{"formula": "PtIr", "sg": "P4/mmm", "xc": "DFT (r2SCAN)", "lowest optical phonon at the zone centre (negative if imaginary) [cm⁻¹]": 138.8}
{"formula": "B4 zinc oxide", "xc": "DFT-PBEsol", "elastic constant C33 [GPa]": 213.8, "elastic constant C44 [GPa]": 36.28, "Poisson's ratio (Hill average)": 0.372, "longitudinal speed of sound in a polycrystal [km/s]": 5.925, "transverse speed of sound in a polycrystal [km/s]": 2.673, "elastic Debye temperature [K]": 393.6, "experimental value": "C33 218 GPa (zincite, single crystal, 298 K), C44 42.47 GPa (single crystal, 300 K), Poisson's ratio 0.353 (wurtzite, single crystal, average computed from measured stiffnesses), longitudinal speed of sound 6.4 km/s (300 K), transverse speed of sound 2.833 km/s (wurtzite, single crystal, 293 K, Hill average from single-crystal constants, ultrasonic pulse), Debye temperature 410 K (zincite, polycrystal, 298 K, from elastic constants, 99% dense)"}
{"formula": "SnZrBa2O6", "sg": "P4/mmm", "case": "+3% biaxial strain in the (100) plane", "xc": "DFT-PBEsol", "mean electronic relative permittivity": 4.888}
{"formula": "Na4IrO4", "sg": "I4/m", "xc": "DFT-PBEsol", "net magnetic moment [μB per atom]": 0.3}
{"formula": "cerium hexaboride", "sg": "Pm-3m", "xc": "DFT-PBE", "volume [Å³ per atom]": 10, "experimental value": "volume 10.14 Å³/atom (298 K, diffraction)"}
{"formula": "InDyLi2", "sg": "Fm-3m", "xc": "r2SCAN+rVV10", "remark": "doubtful", "density of states within about 0.2 eV of the Fermi level [states/eV per atom]": 1.579, "mean Fermi velocity [10⁵ m/s]": 1.121}
{"formula": "GaScN2", "sg": "Cm", "case": "on the lattice of GaAlN2", "xc": "DFT (r2SCAN)", "remark": "doubtful", "hole mass (harmonic mean over directions) [m_e]": 1.638}
{"formula": "gadolinium oxyselenide", "sg": "I4/mmm", "case": "on the lattice of Gd2O2Te", "xc": "MACE-MPA-0+D3(BJ) (machine-learned potential)", "remark": "without LO-TO splitting", "highest zone-center phonon frequency [cm⁻¹]": 487}
{"formula": "Bi2Pd3S2", "sg": "R-3m", "case": "+3.6% shear strain between [0001] and [1-100]", "xc": "DFT (r2SCAN)", "density of states within about 0.2 eV of the Fermi level [states/eV per atom]": 0.410}
{"formula": "In9Ni4La11", "sg": "Cmmm", "xc": "DFT-PBEsol", "lattice constant a [Å]": 14.87, "lattice constant b [Å]": 22.17, "lattice constant c [Å]": 3.781, "density [g/cm³]": 7.450, "mean distance to the nearest neighbour [Å]": 2.988, "shortest distance from In to its first shell of neighbours [Å]": 2.937, "experimental value": "a = 15.017 Å (polycrystal, powder X-ray diffraction, on the paper's own axes)"}
{"formula": "BaSrPb2O6", "sg": "P4/mmm", "xc": "DFT-PBE", "remark": "doubtful", "density of states within about 0.2 eV of the Fermi level [states/eV per atom]": 0.075}
{"formula": "BaNiS2", "sg": "P4/nmm", "case": "+2% uniaxial strain along [001]", "xc": "WC", "density of states within about 0.2 eV of the Fermi level [states/eV per atom]": 0.488, "energy relative to the unstrained cell [meV/atom]": 3.065, "uniaxial stress, positive in tension [GPa]": 2.204}
{"formula": "BiSbSe2", "sg": "P3m1", "xc": "PBE+D3(BJ)", "lattice constant a [Å]": 4.160, "lattice constant c [Å]": 22.41, "density [g/cm³]": 7.247, "mean distance to the nearest neighbour [Å]": 2.892}
{"formula": "Zr3Cl4F2", "case": "2D sheet, -0.75% uniaxial strain in its plane, at right angles to a shortest lattice vector", "xc": "PW91", "electron affinity [eV]": 2.9}
{"formula": "strontium zinc oxide", "sg": "Pnma", "xc": "DFT-PBEsol", "formation energy [eV per atom]": -2.2}
{"formula": "Hf2SrBaO6", "sg": "Cmmm", "xc": "DFT-PBEsol", "calculated smallest direct gap [eV]": 3.836}